Computed values

Calculations on Pb3(B3O7)(NO3) [Pnma] with RPBE (remark: it relaxed far from the starting structure) yield a heat of formation of -1.50 eV/atom.
With BLYP, we obtain for Pt3Ta [No. 11] a heat of formation of -0.70 eV/atom.
Calculations on Au3Ba4Ge20 [No. 223] with r²SCAN+rVV10, corrected for spin-orbit coupling yield a heat of formation of -0.38 eV/atom.
With r²SCAN0, we obtain for Ba5B3O9F [No. 62] a heat of formation of -3.18 eV/atom.
With vdW-DF2, we obtain for Sn2RbBr5 [No. 140] a heat of formation of -1.15 eV/atom.
With r²SCAN, we obtain for trippkeite (CuAs2O4) a heat of formation of -1.13 eV/atom.
Calculations on Ca4LaO10B3 [No. 8] with r²SCAN+rVV10 yield a heat of formation of -3.26 eV/atom.
With r²SCAN+rVV10, we obtain for zircon VLuO4 a heat of formation of -3.29 eV/atom.
Calculations on NbBr5 [No. 2] with revPBE (remark: it relaxed far from the starting structure) yield a heat of formation of -0.92 eV/atom. In experiments on NbBr5 (phase not stated), the formation enthalpy is -565 kJ/mol.
With HSEsol, we obtain for CuSr2O2Br2 [No. 139] a heat of formation of -2.13 eV/atom.
Calculations on Ru2Ge3 [P-4c2] with PBE+D3 yield a heat of formation of -0.39 eV/atom.
Calculations on AlB2-type ZrB2 with rVV10 yield a heat of formation of -0.94 eV/atom. Experimentally, it has a formation enthalpy of -326.6 kJ/mol (hexagonal, 298 K).
With BLYP, we obtain for CeB4 [No. 127] a heat of formation of -0.59 eV/atom.
Calculations on A15 AuNb3 with vdW-DF-cx yield a heat of formation of -0.12 eV/atom.
Calculations on VMg2BiO6 [No. 62] with LDA yield a heat of formation of -2.56 eV/atom.
With r²SCAN, we obtain for L21 MnRu2Ge a heat of formation of -0.34 eV/atom.
With PET-OMat (a learned potential that was trained on PBE), at its own relaxed structure and not DFT's, we obtain for RhSi [No. 14] a heat of formation of -0.80 eV/atom. As measured, RhSi (P213) has a formation enthalpy of -122.17 kJ/mol.
Calculations on Ba2In2Se5 [Pbca] with optB88-vdW yield a heat of formation of -1.33 eV/atom.
Calculations on double perovskite WCa3O6 with r²SCAN yield a heat of formation of -3.07 eV/atom. As measured, WCa3O6 (P21/c) has a formation enthalpy of -2930.5 kJ/mol (298 K).
With r²SCAN+rVV10, we obtain for Pt3Co [No. 221] a heat of formation of -0.13 eV/atom.
Calculations on β-Na2S2 with r²SCAN+D3 yield a heat of formation of -1.04 eV/atom. In experiments on it, the formation enthalpy is -398 kJ/mol, or -1.03 eV/atom (powder, 298.15 K, experimental value quoted from the National Bureau of Standards tables).
Calculations on Mn2Ta [No. 194] with SCAN yield a heat of formation of -0.07 eV/atom. When it is measured, the formation enthalpy is -43.51 kJ/mol (C14 Laves, MgZn2-type, high-temperature direct synthesis calorimetry).
Calculations on szomolnokite (FeSO4·H2O) [C2/c] with PBE0 yield a heat of formation of -1.43 eV/atom. Experiment gives it a formation enthalpy of -1243 kJ/mol for FeH2SO5, or -1.432 eV/atom (298.15 K, compiled experimental value).
With GGA-PBEsol, we obtain for Hf3Si2 [No. 127] a heat of formation of -0.86 eV/atom.